Computed values

Within revPBE+D3(BJ), the (110) B2 CuZn surface (film 18.8 angstroms in thickness) is found to have a density of states within about 0.2 eV of the Fermi level of 0.277 states/eV per atom.
Within PBE, ordered Cs0.25K0.75I0.5Br0.5 [I4/mmm] is found to have a mean electron mass of 0.38 m_e.
Zn(Co) in fluorite-type CoSi2 (1 of 8 replaced) was studied in PBE (remark: doubtful: it includes the strain energy of another functional's geometry), where its substitution energy equals 2.12 eV.
In experiments on CdTe (F-43m), the volume is 34.01 Å³/atom (diffraction). zinc-blende CdTe [F-43m] was studied in PBEsol+D3, where its volume equals 33.7 Å³/atom.
the (10-10) Cu2Al3 surface [P-3m1] (film 14.4 angstroms in thickness) was studied in LDA, where its work function equals 4.80 eV.
Within GFN1-xTB (tight binding), P(Si) in Si4Ge3C [P-43m] (1 of 16 replaced) is found to have a density of states within about 0.4 eV of the Fermi level of 0.207 states/eV per atom.
the (001) ZrVP surface [Pnma] (film 11.7 angstroms in thickness) was studied in LDA (remark: doubtful: it includes the strain energy of another functional's geometry), where its surface energy equals 2.78 J/m2.
Within PBE, ordered Hf0.5Ti0.5O2 [P4/nbm] is found to have a highest zone-centre vibration of the computed cell of 732.1 cm⁻¹.
the (010) Ta2O5 surface [Pmmn] (film 19.5 angstroms in thickness) was studied in PBE0@PBE, where its ionization energy equals 7.20 eV.
Measurements on PbTe (Fm-3m) find a volume of 33.73 Å³/atom (diffraction). Within PBE, rock-salt PbTe is found to have a volume of 35.8 Å³/atom.
The (001) surface of Th2CeO6 [Immm] (5.8 Å film) was studied in PBEsol, where its surface energy equals 1.41 J/m2.
In experiments on InSe (R3m), the work function is 4.5 eV ((001) face, XPS secondary-electron cutoff). the (110) rock-salt InSe surface (film 6.3 angstroms in thickness) was studied in PBE, where its work function equals 4.55 eV.
Within HSE06@PBE, the (11-20) alpha-GeTe surface [R3m] (film 12.5 angstroms in thickness) is found to have a calculated smallest direct gap of 1.049 eV.
ordered Sn0.625Si0.375 [P-43m] was studied in PW91, where its volume equals 29.9 Å³/atom.
ordered Ga0.5Al0.5N [Pmn2_1] was studied in PBE, where its calculated band gap equals 2.74 eV.
CoAu [P4/mmm] was studied in PBE, where its volume equals 14.6 Å³/atom.
Within r2SCAN0, the (100) trirutile-type MgBi2O6 surface (film 9.7 angstroms in thickness) is found to have an electron affinity of 6.82 eV.
Neutral W(Se) (site 2 of 3) in NbWSSe3 [P3m1] (24-atom supercell, referenced to the pure elements) was studied in rev-vdW-DF2, where its defect formation energy equals 5.05 eV.
the (11-20) ordered CdS0.6Se0.2Te0.2 surface [R3m] (film 4.2 angstroms in thickness) was studied in PBEsol, where its mean distance to the nearest neighbour equals 2.498 Å, its distance between the film's outermost nuclei equals 3.209 Å and its shortest distance between two atoms equals 2.441 Å.
Experimentally, TaN (ε, hexagonal, P-62m) has a band gap of 0 eV (a metal, no gap). TaN [I4_1md] was studied in GW (G0W0@PBE), where its calculated band gap equals 0.78 eV.
AsPI6 [R3] was studied in PBE+D3(BJ), where its static permittivity equals 19.8.
Within PBEsol, Sc substituting for Hf in B2 HfCo [Pm-3m] (1 in 16) (remark: not the ground state) is found to have a substitution energy of -0.07 eV.
BiInO3 [R32] was studied in HSE06@PBE, where its calculated band gap equals 2.81 eV.
Within PBEsol, O(C) (site 1 of 3) in TiW3Al2C2 [P-3m1] (doped with 8.33% oxygen) is found to have a lattice constant a of 2.990 Å, a lattice constant c of 27.05 Å, a mean distance from the doped site to its 6 nearest neighbours of 2.124 Å and a change in volume per atom of -0.012 %.